* monoclinic Ag₅In₄Sn (Cm), ε_biax = +1% in the (010) plane: r²SCAN cell volume per atom 22 Å^3/atom
* rhombohedral Nb₅CN₄ (R3̄m): r2SCAN+D3(BJ) cell volume per atom 11 Å^3/atom
* hexagonal TiCoSi (P6̄2m), -1% [11̄00] uniaxial strain: MACE-MPA-0 (machine-learned potential) cell volume per atom 13 Å^3/atom
* tetragonal TiNbRu₂ (P4/mmm): PET-OMat-S (machine-learned potential) cell volume per atom 15 Å^3/atom
* orthorhombic LaAsTe (Pnma), ε_biax = +3.6% in the (001) plane: r²SCAN cell volume per atom 30 Å^3/atom; vs experiment: unstrained LaAsTe (Pnma): volume = 28.05 Å³/atom (153 K, diffraction)
* Sr3HfTi2O9 (P4/mmm), +1.2% uniaxial strain along [001]: r²SCAN cell volume per atom 13 Å^3/atom
* orthorhombic Ti₂NbVO₈ (Cmm2), at a pressure of 6 GPa: MACE-MPA-0 (machine-learned potential) cell volume per atom 11 Å^3/atom
* hexagonal boron nitride (P6̄m2), at a pressure of 8 GPa: r2SCAN+rVV10 cell volume per atom 8 Å^3/atom; vs experiment: BN (F-43m) at ambient pressure: volume = 5.91 Å³/atom (diffraction)
* Cs2AgSbCl6 double perovskite (Fm-3m): PBE cell volume per atom 32 Å^3/atom; vs experiment: volume = 30.32 Å³/atom (213 K, diffraction)
* monoclinic Si₄C₃Ge (Cm), -4.5% [100] uniaxial strain: PBEsol cell volume per atom 12 Å^3/atom
* luzonite-type In3GaAs4 (P-43m): PBEsol cell volume per atom 27 Å^3/atom
* rhombohedral Ag₂Cu₂Al (R3m), +2.4% [0001] uniaxial strain: PBEsol cell volume per atom 15 Å^3/atom
* Cd3SeTe2 (I-4m2), +0.8% biaxial strain in the (001) plane: MACE-MPA-0 (machine-learned potential) cell volume per atom 35 Å^3/atom
* willemite-II Si3N4 (I-43d), at 10 GPa: GFN1-xTB (tight binding) cell volume per atom 10 Å^3/atom; vs experiment: Si3N4 (P63/m) at ambient pressure: volume = 10.39 Å³/atom (200 K, diffraction)
* monoclinic LiTl₂Bi₃Se₆ (C2/m), ε_biax = +1.5% in the (010) plane: PET-OMat-S (machine-learned potential) cell volume per atom 29 Å^3/atom
* cubic lead hafnium oxide, at a pressure of 3 GPa: PET-OMAD-S (machine-learned potential) cell volume per atom 14 Å^3/atom; vs experiment: PbHfO3 (Pbam) at ambient pressure: volume = 14.12 Å³/atom (diffraction)
* tetragonal PbCaSn₂O₆ (P4/mmm): LDA cell volume per atom 13 Å^3/atom
* Au (Fm-3m): PBEsol cell volume per atom 17 Å^3/atom; vs experiment: volume = 16.96 Å³/atom (diffraction)
* orthorhombic Ti₂NbN₃ (Immm): r²SCAN cell volume per atom 10 Å^3/atom
* wurtzite magnesium selenide (P6₃mc): PET-OMat-S (machine-learned potential) cell volume per atom 27 Å^3/atom
* orthorhombic BaPbPI (Pmm2): PBEsol+D3(BJ) cell volume per atom 44 Å^3/atom
* hexagonal Rb₃Cl₂Br (P6̄m2), +2.4% [0001] uniaxial strain: MACE-MPA-0 (machine-learned potential) cell volume per atom 39 Å^3/atom
* jadeite (NaAlSi₂O₆) (C2/c): PET-OMat-S+D3(BJ) (machine-learned potential) cell volume per atom 10 Å^3/atom; vs experiment: volume = 10.03 Å³/atom (150 K, diffraction)
* Ge5SiN8 (R-3m): PBEsol cell volume per atom 10 Å^3/atom
* HoLaMn2Co8 (Immm): PBE cell volume per atom 15 Å^3/atom
* Hf2NbMoN4 (P-6m2), +1% biaxial strain in the (0001) plane: PBE cell volume per atom 11 Å^3/atom
* wurtzite CdTe (P63mc), -1% uniaxial strain along [1-100]: bond-order (force field) cell volume per atom 34 Å^3/atom; vs experiment: unstrained CdTe (F-43m): volume = 34.01 Å³/atom (diffraction)
* fcc tantalum metal: rSCAN cell volume per atom 19 Å^3/atom; vs experiment: Ta (P-421m): volume = 18.44 Å³/atom (295 K, diffraction)
* trigonal Mg₂ZnO₃ (P3̄m1), +3% [0001] uniaxial strain: SevenNet-0 (machine-learned potential) cell volume per atom 10 Å^3/atom
* orthorhombic BaPbAsI (Pmm2): PBE cell volume per atom 51 Å^3/atom
* monoclinic AgAlMo₂O₈ (P2/c): PBEsol cell volume per atom 11 Å^3/atom
* Y2PF3 (Cmmm), at 6 GPa: PBEsol cell volume per atom 21 Å^3/atom